Simulation summary

[HSE06@PBE] ordered GeS₀.₄Te₀.₆ [Cm], (0 1 0) slab, film thickness 8.0 Å: theoretical electronic band gap = 1.19 eV
[HSE06@PBE] Ga2Se3 [P6122], (0001) surface, 16.0 Å film: theoretical electronic band gap = 1.88 eV; vs observed: bulk Ga2Se3 (β, Cc): band gap 1.98 eV (300 K, indirect, optical absorption)
[DFT-r2SCAN] HgZnSe2 [R3m], (11-20) surface, 4.1 Å film: theoretical electronic band gap = 1.98 eV
[PBEsol+D3(BJ)] MgGaN [P4/nmm], (1 0 0) slab, film thickness 7.9 Å: theoretical electronic band gap = 0.00 eV
[DFT-HSE06] ZrPI [P3m1], 2D slab, layer count 2: theoretical electronic band gap = 1.04 eV
[DFT-PBEsol] HfThSi₂O₈ [I-4m2], (1 0 0) slab, film thickness 3.4 Å: theoretical electronic band gap = 3.72 eV
[HSE06@PBE] zinc-blende InP, (1 1 0) slab, film thickness 4.2 Å: theoretical electronic band gap = 2.37 eV; vs observed: bulk InP (F-43m): band gap 1.42 eV (Varshni fit to 0 K)
[DFT-PBEsol] HfZr₂W₃N₆ [P-6]: theoretical electronic band gap = 0.00 eV
[HSE06@PBE] HfSiC2 [P3m1], (11-20) surface, 6.7 Å film: theoretical electronic band gap = 1.98 eV
[DFT-PBEsol] TiV3Co8Sn4 [Pm-3m]: theoretical electronic band gap = 0.00 eV
[DFT (LDA)] LuNi₂B₂C [Fmmm]: theoretical electronic band gap = 0.00 eV; vs observed: LuNi2B2C (I4/mmm): band gap 0 eV (a metal, no gap)
[HSE06@PBE] Na3As-type Na₃Sb: theoretical electronic band gap = 0.96 eV; vs observed: band gap 1.1 eV (hexagonal, Na3As type, n-type)
[DFT-PBEsol] SbTaS₄, 2D slab: theoretical electronic band gap = 0.00 eV
[DFT-PBEsol] Ge₅Si₂C [P3m1], (11-20) slab, film thickness 5.6 Å: theoretical electronic band gap = 0.00 eV
[HSE06@PBE] orthorhombic GeS [Pnma], sheet, 3 layers: theoretical electronic band gap = 1.92 eV; vs observed: GeS (Pnma): band gap 1.6 eV (nanostructure, 60 layers, absorption edge)
[DFT-r2SCAN] InGaS₂Te [Imm2], (0 1 0) slab, film thickness 7.5 Å: theoretical electronic band gap = 2.27 eV